Q: What does DFT (PBEsol) give for CsCl-type MnRh?
A: The cell volume per atom is 13 Å^3/atom.
Experimentally, it has a volume of 14.10 Å³/atom (diffraction).

Q: What does MEAM (force field) give for intermetallic Fe2Co [Fmmm, #69]?
A: The cell volume per atom is 12 Å^3/atom.

Task: estimate the PET-OMAD-S (machine-learned potential) result for FeB-type TiSi [Pnma].
Answer: cell volume per atom 15 Å^3/atom

Q: What does DFT (PBE) give for platinum gold aluminum phosphide (Pt10AuAlP2) [Pmmm, #47]?
A: The cell volume per atom is 16 Å^3/atom.

Task: estimate the PET-OMat-S (machine-learned potential) result for intermetallic RuFe2Ni3 [P4/mmm, #123].
Answer: cell volume per atom 12 Å^3/atom

Q: What does DFT-LDA give for Ga2B3N2P3 [Cm, #8]?
A: The cell volume per atom is 12 Å^3/atom.

Q: What does MACE-MPA-0 (machine-learned potential) give for BaSrPbHfO6 [F-43m, #216]?
A: The cell volume per atom is 15 Å^3/atom.

Task: estimate the DFT (PBE) result for lead calcium zirconium oxide (PbCaZr2O6) [I-42m, #121].
Answer: cell volume per atom 14 Å^3/atom

Q: What does GFN1-xTB (tight binding) give for diamond cubic Si [Fd-3m]?
A: The cell volume per atom is 22 Å^3/atom.
As measured, Si (Fd-3m) has a volume of 20.02 Å³/atom (298 K, diffraction).

Q: What does DFT (PBEsol) give for SnGeSe2 [Cm]?
A: The cell volume per atom is 24 Å^3/atom.

Task: estimate the AM05 result for SnSi2O6 [C2, #5].
Answer: cell volume per atom 14 Å^3/atom

Task: estimate the r2SCAN meta-GGA result for In3Ga3SbAs5 [Cm, #8].
Answer: cell volume per atom 27 Å^3/atom

Task: estimate the DFT (PBE) result for ordered Sn0.875Ge0.125 [P-43m, #215].
Answer: cell volume per atom 35 Å^3/atom

Q: What does r2SCAN meta-GGA give for ordered AlP0.75As0.25 [Cm, #8]?
A: The cell volume per atom is 21 Å^3/atom.

Q: What does PET-OMat-S (machine-learned potential) give for ordered TiTa0.5Nb0.5Si4 [C222, #21]?
A: The cell volume per atom is 14 Å^3/atom.

Q: What does DFT (PBE) give for Al2PAs [Pmc21]?
A: The cell volume per atom is 22 Å^3/atom.